First-principles data

When rhombohedral Hf3S2SeTe3 (space group R3) is calculated with r2SCAN, the reflectance R at λ = 589 nm is 47.06 %, the n(589 nm) is 2.230, the optical extinction coefficient at a wavelength of 589 nm is 2.533, the n(193 nm) is 1.752 and the optical extinction coefficient at a wavelength of 193 nm is 1.989.
We ran r²SCAN+D3(BJ) on orthorhombic C6H10N2O4 (space group Ibam) and found that its a is 8.260 Å, its cell length b is 12.23 Å, its mass density is 1.692 g/cm³, its nearest-neighbor distance averaged over all atoms is 1.126 Å, its shortest bond length from H to its first coordination sphere is 1.033 Å and its longest center-to-vertex distance in the H coordination polyhedron is 1.083 Å. In experiments on it, a = 8.251, b = 12.409, c = 7.026 Å (293 K, diffraction, on the paper's own axes).
When monoclinic Ba2Mo3O8 (barium molybdenum oxide) (space group C2/m) is calculated with PBEsol+DMFT, the largest paramagnetic-state d-shell local moment at long times is 2.579 μB and the max. d-shell μ_inst is 2.806 μB.
When B-O5Ta2 (space group C2/c) is calculated with r2SCAN, the computed energy gap is 3.6 eV. As measured, O5Ta2 (phase not stated) has a band gap of 4.0 eV (n-type).
We ran SevenNet-0 (machine-learned potential) on monoclinic Fe5Pt3 intermetallic (space group C2/m) and found that its E_form is -0.2 eV/atom.
We ran PET-OMat-S (machine-learned potential) on tetragonal NOVY (space group P4/mmm) and found that its isotropic shear modulus μ (Hill approximation) is 95.32 GPa, its aggregate Young's modulus Y (VRH) is 239.1 GPa, its maximum phonon frequency at Γ (simulation cell) is 514.4 cm⁻¹, its Poisson's ratio from the Hill-averaged bulk and shear moduli is 0.254, its polycrystalline longitudinal sound velocity is 7.273 km/s and its aggregate shear-wave velocity VS is 4.175 km/s.
When trigonal ordered In0.875Ga0.125Se0.5S0.5 (space group P3m1) (under an applied pressure of 0.5 GPa) is calculated with rev-vdW-DF2, the volume per atom is 27 A^3/atom.
When Ti5Te6Se2 (space group C2/m) is calculated with MACE-MPA-0 (machine-learned potential), the lowest zone-centre optic mode frequency (negative when imaginary) is 47.76 cm⁻¹.
When trigonal PtSe2Te2Zr (space group P-3m1) is calculated with RPA@r²SCAN, the E_form is -0.9 eV/atom.
When tetragonal F4Gd3S2 (space group I4/mmm) (+3% axial strain along [001] at fixed cross-section) is calculated with PBEsol (remark: doubtful: the average over energy may be far from the value at the Fermi level itself, and can even change the other way), the mean density of states in a window of roughly ±0.2 eV centred on EF is 2.716 states/eV per atom.
We ran rVV10 on monoclinic Br2C6F4 (space group P2_1/c) and found that its conduction-band effective mass is 0.61 m0.
We ran SevenNet-l3i5 (machine-learned potential) on Ag3CuSn2 (space group Amm2) and found that its lowest zone-centre optic mode frequency (negative when imaginary) is 22.68 cm⁻¹.
We ran PBEsol on Cs2Ba2STe2 (space group C2/m) (on the lattice of Cs2Pb2STe2) and found that its reciprocal of the direction-averaged inverse hole effective mass is 1.830 m0.
We ran r²SCAN+SOC on rhombohedral CdO4U and found that its reciprocal of the direction-averaged inverse hole effective mass is 1.454 m0.
We ran LDA on Ca3HgO (space group Pm-3m) and found that its bulk modulus K is 59 GPa.
When CSe2 (space group P42/mnm) (at 2 GPa) is calculated with HSE06+D3 (remark: doubtful), the conduction-band effective mass is 0.70 m0.